compound	space group	case	theory	calculated band gap [eV]	expt.
wurtzite CuCl	-	+1% (0001) biaxial strain	GW (G0W0@LDA)	1.55	unstrained CuCl (F-43m): band gap 3.4 eV
trigonal Ag₄ClI₃	P3m1	-	PBE0@PBE	2.83	-
tetragonal In₂CuLiSe₄	I4̄	-3.6% (001) biaxial strain	GLLB-SC	1.29	unstrained In2CuLiSe4 (alloy, I-42d): band gap 1.5 eV
cubic FePbGeTaO₆	F4̄3m	-	LAK	1.63	-